Simulation summary

## double perovskite barium indium tantalate
DFT (r2SCAN) results
a-axis lattice constant: 8.305 angstrom
mass per unit volume: 7.728 g/cm3
average nearest-neighbour interatomic distance: 2.197 angstrom
experimental value: a = 8.296 Å

## AgIr₇ in P4/mmm, No. 123, (110) plane strained biaxially by -0.5%
DFT (PBEsol) results
lowest optical-branch frequency at the BZ center (negative for an imaginary mode): 52.99 cm^-1

## BeCd₂ZnSe₄ in R3m, No. 160
PET-OMAD-S (machine-learned potential) results
remark: without LO-TO splitting
highest optical phonon frequency at Γ: 521 cm^-1

## yttrium hypocarbide in P3̄m1, No. 164
hybrid DFT (HSE06) results
remark: doubtful: it includes the strain energy of another functional's geometry
formation energy from the elements: -0.4 eV atom⁻¹

## AcLaTl₂Se₄ in P2/m, No. 10
LAK results
remark: doubtful
effective mass of electrons: 1.03 m_e

## AgCNS in Pnnm, +1.5% biaxial strain in the (001) plane
DFT-LDA results
E(ε) − E(0): 1.026 meV per atom
average in-plane normal stress (+ tensile, − compressive): 0.590 GPa

## Sc₂TiCu₃ in Cmmm, No. 65, in the Sc₂TiPd₃ lattice
DFT (PBEsol) results
electronic DOS in a window of about ±0.2 eV centered on the Fermi energy: 1.119 states/eV per atom
spin polarization P close to the Fermi level: 22.99 %
highest spin moment of any atom: 0.434 μ_B

## Fr2LuAgBr6 in Fm-3m, -0.75% uniaxial strain along [110]
DFT (r2SCAN) results
E(ε) − E(0): 0.167 meV per atom
σ (uniaxial, tension positive): -0.208 GPa

## CaAu₃Al₂ in P6/mmm, No. 191
DFT-LDA results
computed E_g: 0.0 eV

## β-tellurium(VI) oxide, uniaxial strain ∥ [0001]: +3%
DFT (r2SCAN) results
average lateral strain: -1.258 %

## Fe₆ZnSi in P4/mmm, No. 123, in the Fe₆SnSi lattice
PET-OMat-S (machine-learned potential) results
lowest optical-branch frequency at the BZ center (negative for an imaginary mode): 82.31 cm^-1

## TaV3C4 in Pm-3m
DFT (PBEsol) results
electronic DOS in a window of about ±0.2 eV centered on the Fermi energy: 0.534 states/eV per atom

## Cd₅ZnS₅Se in P3m1, No. 156
DFT-LDA results
computed min. direct gap: 1.029 eV

## Ca₂CdZnSe₄ in R3m, No. 160
DFT (r2SCAN) results
remark: without LO-TO splitting
highest optical phonon frequency at Γ: 270 cm^-1

## InGa₄AlSb₆ in P3m1, No. 156, uniaxially strained by -4.5% along [112̄0], zero transverse strain
DFT (r2SCAN) results
lowest optical-branch frequency at the BZ center (negative for an imaginary mode): 26.84 cm^-1

## CdSb2 in I4122, +0.75% biaxial strain in the (110) plane
DFT (PBEsol) results
lowest optical-branch frequency at the BZ center (negative for an imaginary mode): 33.61 cm^-1

## MoSTe in Cm, No. 8
DFT-LDA results
computed min. direct gap: 1.229 eV

## TlMgGaI2Br4 in C2, on the lattice of TlMgInI2Br4
DFT (r2SCAN) results
average nearest-neighbour interatomic distance: 2.731 angstrom
average Ga-site bond length (6 nearest neighbors): 2.660 angstrom

## CaMgW₂O₈ in I4̄, No. 82
DFT (r2SCAN) results
average electronic part of the relative permittivity: 3.778
long-wavelength refractive index n_∞ averaged over polarisation directions: 1.944
n_e − n_o: 0.014

## Ag3Au2Sn in C2
AM05 results
computed E_g: 0.0 eV

## Mg₄Te₃O in P4̄3m, No. 215
DFT (PBEsol) results
remark: doubtful: the gap is so narrow that the bands may be crossed or inverted
computed min. direct gap: 0.372 eV

## Cd2ZnF6 in P-3m1
hybrid DFT (HSE06) results
formation energy from the elements: -2.2 eV atom⁻¹

## Zn₂GaAl₃O₈ in R3̄m, No. 166, (0001) plane strained biaxially by +2.4%
DFT (PBEsol) results
remark: without LO-TO splitting
highest optical phonon frequency at Γ: 702 cm^-1

## NaAg₄Br₅ in I4/mmm, No. 139, (001) plane strained biaxially by +0.8%
optB88-vdW results
computed min. direct gap: 2.144 eV